First-principles data

When tetragonal ScW₂Al₄ [I4/mmm] is calculated with MS2, the calculated E_gap is 0.00 eV. We ran r²SCAN on cubic Ca₆Sn₂O [Fm-3m] and found that its CBM effective mass is 0.13 m_0. When monoclinic Cd₂Ge₂P₃Sb [C2] is calculated with GGA-PBEsol, the enthalpy of formation is -0.03 eV atom⁻¹. We ran rev-vdW-DF2 on monoclinic scandium niobate [C2/c] and found that its calculated E_gap is 3.31 eV. Experimentally, ScNbO4 (monoclinic wolframite-type, P2/c) has a band gap of 4.8 eV (powder, UV-vis diffuse reflectance). We ran MACE-MPA-0 (machine-learned potential) on monoclinic scandium tantalate [C2/c] and found that its mean atomic volume is 11.4 Å³/atom. When rhombohedral Mg₂Hg₂S₃Se [R3m] (ε_biax = -3% in the (11-20) plane, all other strains zero) is calculated with MACE-MPA-0 (machine-learned potential), the softest optical mode frequency at q = 0 (negative if unstable) is 15.12 1/cm. When tetragonal Y₄AgIn [P4/mmm] is calculated with r²SCAN, the ρ(300 K) is 110.5 micro-ohm cm. When SnGe [R-3m] (+2% biaxial strain in the (0001) plane, other dimensions held) is calculated with GGA-PBEsol, the N(E) within ~0.2 eV of EF is 0.192 states/eV per atom, the average Fermi velocity is 5.098 10⁵ m/s, the E(ε) − E(0) is 7.115 meV per atom and the average in-plane stress (σxx + σyy)/2 (tensile > 0) is 2.035 GPa. We ran WC on tetragonal SnSi₃ [P-4m2] (at 0.5 gigapascals) and found that its mean atomic volume is 23.1 Å³/atom. When orthorhombic InAl₃ [Cmmm] is calculated with GGA-PBEsol, the mean atomic volume is 18.7 Å³/atom. When triclinic ScInGeAl [P-1] is calculated with r²SCAN, the cell length a is 4.085 angstrom, the cell length b is 4.076 angstrom, the unit-cell edge length c is 4.624 angstrom, the mass density is 5.593 g/cm3, the mean nearest-neighbour distance is 2.883 angstrom and the avg. distance from Ge to its 12 NNs is 3.018 angstrom. We ran r2SCAN+rVV10 on monoclinic Sn₃O₂I₂ [C2/m] and found that its calculated min. direct gap is 1.232 eV. We ran MS2 on hexagonal Ta₃Ir₂In₃ [P-62m] and found that its mean atomic volume is 17.9 Å³/atom. When Ba4RhAsBrCl [P2/m] is calculated with GGA-PBEsol (remark: doubtful), the directionally averaged hole effective mass (harmonic mean) is 0.974 m_0. When RbSnInBr6 [P312] is calculated with GGA-PBEsol, the modulus of rigidity (Hill average) is 3.16 GPa, the Young's modulus (Voigt–Reuss–Hill average) is 8.65 GPa, the elastic stiffness coefficient c11 is 21.27 GPa, the elastic stiffness coefficient c12 is 15.87 GPa, the elastic stiffness coefficient c13 is 8.42 GPa and the elastic stiffness coefficient c33 is 8.91 GPa. We ran WC on tetragonal BeZnTe₂ [I-42d] and found that its directionally averaged hole effective mass (harmonic mean) is 0.249 m_0. We ran LDA on tetragonal BeZn₂HgTe₄ [P-42m] and found that its enthalpy of formation is -0.29 eV atom⁻¹. When CuAgAl2Br8 [C2] is calculated with mBEEF, the mean atomic volume is 33.3 Å³/atom. We ran HSE06 on Nb5Pb [Cmmm] and found that its softest optical mode frequency at q = 0 (negative if unstable) is 88.23 1/cm. When hexagonal niobium monosulfide [P-6m2] ((10-10) plane strained biaxially by +1%) is calculated with HSE06, the softest optical mode frequency at q = 0 (negative if unstable) is 363.7 1/cm. When trigonal GaAl₃N₃As [P3m1] ((0001) plane strained biaxially by -0.8%) is calculated with r²SCAN, the softest optical mode frequency at q = 0 (negative if unstable) is 73.55 1/cm. We ran r²SCAN on β-molybdenum monoboride [Cmcm] and found that its N(E) within ~0.2 eV of EF is 0.425 states/eV per atom and its average Fermi velocity is 6.101 10⁵ m/s. We ran GGA-PBEsol on L12 TiPd₃ (+3% strain along [111], no Poisson relaxation) and found that its E(ε) − E(0) is 14.13 meV per atom and its uniaxial stress σ (positive in tension) is 9.999 GPa. When tetragonal CaMgIn [P4/nmm] (at 3 gigapascals) is calculated with r²SCAN, the cell length a is 4.378 angstrom, the unit-cell edge length c is 8.135 angstrom, the mass density is 3.816 g/cm3, the mean nearest-neighbour distance is 3.048 angstrom, the shortest Ca–X distance (X in the first shell) is 3.209 angstrom and the maximum first-shell bond length around calcium is 3.944 angstrom.